First-principles data

* In2Ga2AsSb2P in Pm: PET-OMat-S (machine-learned potential) atomic volume 29.0 Å^3/atom
* InS in Pnnm, -1.5% biaxial strain in the (010) plane: DFT-PBEsol (remark: doubtful: it relaxed to a cell whose proportions differ from the given one's by over 8%) atomic volume 22.6 Å^3/atom [observed: unstrained InS (Pnnm): volume 23.29 Å³/atom (diffraction)]
* InMgSrBa in F-43m: BEEF-vdW atomic volume 37.8 Å^3/atom
* Ni2Al in Cmc21: r2SCAN-L atomic volume 11.8 Å^3/atom
* NbRhSn in F-43m: B1WC atomic volume 19.0 Å^3/atom [observed: volume 19.21 Å³/atom (diffraction)]
* PbSnTe2 in P4/mmm: DFT-r2SCAN atomic volume 33.6 Å^3/atom
* GaAl3La2 in Pmm2: DFT-r2SCAN atomic volume 25.2 Å^3/atom
* Be3Zn5S5Se3 in P3m1: DFT-r2SCAN atomic volume 18.8 Å^3/atom
* Pt4Cu in I4/m: r2SCAN+SOC atomic volume 14.6 Å^3/atom
* AlGaY2 in P4/mmm: HSE12s atomic volume 23.2 Å^3/atom
* Ba2Cu3S5 in Cmmm, +1% biaxial strain in the (001) plane: HISS (remark: doubtful: it relaxed to a cell whose proportions differ from the given one's by over 8%) atomic volume 25.2 Å^3/atom
* Rh2RuCuZr8 in I4/mmm: vdW-DF3-opt2 atomic volume 18.9 Å^3/atom